formula; space group; system; functional; remark; computed VBM–CBM gap [eV]; experiment
Ta5AgIn4; P4/mmm; under 16 GPa pressure; DFT (PBEsol); -; 0.00; -
HBr phase III; Cmc21; -1.2% biaxial strain in the (001) plane; HSE06@PBE; -; 5.84; -
gadolinium orthoniobate (GdNbO4); C2/c; uniaxially strained by +2% along [010], zero transverse strain; hybrid DFT (HSE06); doubtful: the k-points may have missed a band edge, or a crossing of bands; 5.13; GdNbO4 (C2/c): optical gap 4.93 eV (from a fit that allows for excitons, at an unstated temperature, by diffuse reflectance, on a powder)
cubic lanthanum aluminium oxide; -; under biaxial strain of +1% in the (001) plane; GW (G₀W₀@PBE); -; 4.55; unstrained LaAlO3 (amorphous): band gap 5.6 eV
CaMgZn2Se4; P1; -; vdW-DF3-opt1; doubtful: a label or description may not fit the structure that was computed; 1.46; -
YHfZr6Cu4; I4mm; -; HSEsol; -; 0.00; -
BaLaMn2S5; P4/mmm; -1.5% biaxial strain in the (001) plane; hybrid DFT (HSE06); -; 0.00; -
Ca2AgAuAs2; P-6m2; -; hybrid DFT (HSE06); -; 0.00; -
Sr2PtAl; R3m; (0001)-plane biaxial strain: +2.4%, cell clamped out of plane; TPSS; -; 0.00; -
C22H18O2; P-1; under 0.5 GPa pressure; DD-r2SCANH; -; 4.44; -
LiAgInTaTe4; P222; -; DFT (PBEsol); -; 0.00; -
americium(III) iodide (AmI3); P63/m; -; DFT (PBEsol); doubtful; 0.00; -
TiVFeCo; F-43m; -; PBEsol+DMFT; -; 0.00; -
Co3Sb; Pm-3m; -; DFT (r2SCAN); -; 0.00; -
Ca4AgGeN2; Amm2; -; SOGGA; -; 0.00; -
Si2CN4; Aea2; -; DFT (PBEsol); -; 4.29; -
Sn2SeTe; Pmn21; -; evGW0@PBEsol; -; 0.66; -
Mo4WAl; C2/m; under biaxial strain of -2% in the (001) plane; hybrid DFT (HSE06); -; 0.00; -
C11H7N; P21; +1.5% biaxial strain in the (001) plane; SCC-DFTB+LJ (tight binding); -; 3.16; -
Cd2Zn3Se5; I-4m2; -; evGW@r2SCAN; -; 2.05; -
SnPt3S8; C2/m; under biaxial strain of -2.4% in the (100) plane; PBE0; -; 2.48; -
C10H8Br2Fe; P21; -; r2SCAN+rVV10; -; 3.05; -
Sr2Au3Ag4; Fmmm; ε_[001] = -0.75%, uniaxial; hybrid DFT (HSE06); -; 0.00; -
SnHgZnTe3; I4mm; at 1 GPa; hybrid DFT (HSE06); -; 0.00; -
FrAgCu2S2; C2/m; C2/m-type order, 67% pairs of dissimilar atoms; hybrid DFT (HSE06); -; 2.79; -
Nb2CoIrNi8; P-4m2; -; OFR2; -; 0.00; -
HgCdSTe; R3m; (0001)-plane biaxial strain: +2%, cell clamped out of plane; hybrid DFT (HSE06); -; 0.00; -
Ga2AsSb; R3m; -; DFT (LDA); -; 0.00; GaAs0.5Sb0.5 (alloy, F-43m): band gap 0.81 eV
Co2Ni3Al3; Amm2; under 7.5 GPa pressure; PBEsol+DMFT; -; 0.00; -
Ge2Bi2Se5; -; 2D slab, +0.5% in-plane biaxial strain; mTASK; -; 1.27; -
B4NP2As; Pm; -; DFT (r2SCAN); -; 0.43; -
CrRu5Si4; P4/mmm; -; AM05; not the ground state; 0.00; -